* monoclinic K2Ag2ThS4 (space group C2/m), +1.6% uniaxial strain along [100]: HSE06 hybrid DFT minimum optical phonon frequency ω_min at the Γ point (imaginary modes negative) 56.65 1/cm
* tetragonal ordered GaAs0.25P0.25Sb0.5 (space group I-4): DFT-LDA minimum optical phonon frequency ω_min at the Γ point (imaginary modes negative) 66.87 1/cm
* monoclinic Li2CdSiSe2STe (space group Cm), +1.6% biaxial strain in the (001) plane: r2SCAN meta-GGA minimum optical phonon frequency ω_min at the Γ point (imaginary modes negative) 55.32 1/cm, average electronic part of the relative permittivity 5.467, directionally averaged long-wavelength refractive index 2.338
* FrLuSe2 (space group P63/mmc): r2SCAN meta-GGA minimum optical phonon frequency ω_min at the Γ point (imaginary modes negative) 29.27 1/cm, average electronic part of the relative permittivity 5.305, directionally averaged long-wavelength refractive index 2.303, optical anisotropy Δn (n_e − n_o) -0.107
* Ba2AuN (space group R-3m): PET-MAD-S 1.6 (machine-learned potential) minimum optical phonon frequency ω_min at the Γ point (imaginary modes negative) 50.69 1/cm
* In3GaSeS3 (space group Pm): HSE06 hybrid DFT minimum optical phonon frequency ω_min at the Γ point (imaginary modes negative) 44.39 1/cm
* rhombohedral NiCu2In4 (space group R-3m): r2SCAN meta-GGA minimum optical phonon frequency ω_min at the Γ point (imaginary modes negative) 75.09 1/cm
* monoclinic GeCu2O4 (space group C2/c), -1.2% uniaxial strain along [100]: GGA-PBEsol minimum optical phonon frequency ω_min at the Γ point (imaginary modes negative) 93.25 1/cm
* tetragonal IrO2 (space group P42/mnm), +2% uniaxial strain along [100], other dimensions held: HSE06 hybrid DFT minimum optical phonon frequency ω_min at the Γ point (imaginary modes negative) 186.6 1/cm
* NaCuAl2Se4 (space group I-4): HSE06 hybrid DFT minimum optical phonon frequency ω_min at the Γ point (imaginary modes negative) 54.96 1/cm
* trigonal InAl3P3Bi (space group P3m1): HSE06 hybrid DFT minimum optical phonon frequency ω_min at the Γ point (imaginary modes negative) 40.97 1/cm
* orthorhombic GeO2 (space group Pna21), +1% uniaxial strain along [100]: r2SCAN meta-GGA minimum optical phonon frequency ω_min at the Γ point (imaginary modes negative) 88.47 1/cm, average electronic part of the relative permittivity 2.677, directionally averaged long-wavelength refractive index 1.636; vs observed: unstrained GeO2 (P42/mnm): electronic permittivity 4.4 (along c); unstrained GeO2 (amorphous): refractive index 1.607 (at 589 nm)